Benchmark for EuGe3 (P63/mmc)

Lattice constant c: lab: 4.953 Å (293 K, synchrotron powder XRD) | calculated: DFT (PBEsol) 4.85 Å
Lattice constant a: lab: 6.409 Å (293 K, synchrotron powder XRD) | calculated: DFT (PBEsol) 6.215 Å